hexagonal MoS₂Se₂Sn in P6̄m2
functional: rev-vdW-DF2
lowest optical phonon at the zone centre (negative if imaginary): -26.42 cm⁻¹

monoclinic HfPtS₄ in P2/m
functional: PET-MAD-S 1.6 (machine-learned potential)
remark: doubtful: it includes the strain energy of another functional's geometry
formation energy: -1.0 eV/atom

monoclinic AlAs₃Ga₂ in Cm, uniaxial strain ε = -1% along [100]
functional: DFT-PBE
mean electron effective mass: 0.04 m_e

monoclinic ordered AlSe₀.₆₂₅S₀.₃₇₅ in Pm, (001) biaxial strain, ε = +1.6%
functional: PBE+D3(BJ)
hole mass (harmonic mean over directions): 0.474 m_e
energy relative to the unstrained cell: 4.332 meV/atom
mean in-plane stress, positive in tension: 1.808 GPa

orthorhombic CRe₂SiY in Cmcm, under 2 GPa pressure
functional: PW91
theoretical band gap: 0.0 eV

hexagonal ordered Hf₀.₅Zr₀.₅N in P6̄m2
functional: AM05
remark: doubtful
mean Fermi velocity: 4.670 10⁵ m/s

Pt2Ni2Ga3Al3 in Pm, -1.5% biaxial strain in the (001) plane
functional: RPBE
volume: 16 Å³/atom

rhombohedral HgN₂Zr in R3̄m
functional: MACE-MPA-0 (machine-learned potential)
formation energy: -0.3 eV/atom

LaVO3 in Pm-3m
functional: DFT (r2SCAN)
remark: doubtful
net magnetic moment: 0.4 μB/atom

NaBiS2 in R-3m
functional: PBE0
theoretical band gap: 2.8 eV
measured: NaBiS2 (alloy, Fm-3m): band gap = 1.4 eV (nanostructure, optical absorption)

monoclinic ordered Sn₀.₅Ge₀.₅Se in Cm
functional: HSE06@PBE
theoretical band gap: 1.0 eV

monoclinic Cu₃Ni₃Sn₂ in Pm, under 3 GPa pressure
functional: PET-MAD-S 1.6 (machine-learned potential)
volume: 13 Å³/atom